Simulation summary

At the vdW-DF-cx level, w-boron nitride (+1% uniaxial deformation along [0001]) shows a volume per atom of 6.0 Å^3/atom. As measured, unstrained BN (F-43m) has a volume of 5.91 Å³/atom (diffraction).

At the PET-OMat-S (machine-learned potential) level, ordered CoGe0.4Si0.6 in No. 123 shows a volume per atom of 11.5 Å^3/atom.

At the SevenNet-l3i5 (machine-learned potential) level, tetragonal scheelite BVO in No. 88 shows a volume per atom of 13.2 Å^3/atom. Experiment gives BiVO4 (Pbcn) a volume of 13.44 Å³/atom (diffraction).

At the PBE+U level, C2Eu3Pt7 in No. 166 shows a volume per atom of 17.4 Å^3/atom.